Q: What does r²SCAN+rVV10 give for ordered KI0.375Br0.5Cl0.125 [R-3m, No. 166]?
A: The volume is 37.4 Å³/atom.

Q: What does r²SCAN+rVV10 give for PtGa2Cl8 [C2/m, No. 12]?
A: The volume is 26.5 Å³/atom.

Task: estimate the DFT (r2SCAN) result for Ba3MgAu3 [C2/m, No. 12].
Answer: volume 32.2 Å³/atom

Q: What does DFT (r2SCAN) give for Mn (elemental manganese) [P6_3/mmc, No. 194]?
A: The volume is 13.5 Å³/atom.
Measurements on Mn (I-43m) find a volume of 12.21 Å³/atom (298 K, diffraction).

Task: estimate the r²SCAN+rVV10 result for Na4Cd3(CO3)4(OH)2 [P2_1/c, No. 14].
Answer: volume 11.0 Å³/atom

Task: estimate the r²SCAN+rVV10 result for In3Te2 [R-3m].
Answer: volume 30.1 Å³/atom

Q: What does DFT (r2SCAN) give for RuIn2 [P4/mmm, No. 123]?
A: The volume is 21.1 Å³/atom.

Task: estimate the DFT (r2SCAN) result for RbCu4P2 [R-3m, No. 166].
Answer: volume 17.2 Å³/atom

Task: estimate the r²SCAN+rVV10 result for SnTcBr6 [C2/m, No. 12].
Answer: volume 30.4 Å³/atom

Q: What does DFT (r2SCAN) give for Sr2PtAu3Sn4 [P-4m2, No. 115]?
A: The volume is 24.7 Å³/atom.

Task: estimate the DFT (r2SCAN) result for Ca3Ag3Ga [C2/m].
Answer: volume 25.1 Å³/atom

Task: estimate the r²SCAN+rVV10 result for BiSn4Te2Se [P2/m, No. 10].
Answer: volume 30.0 Å³/atom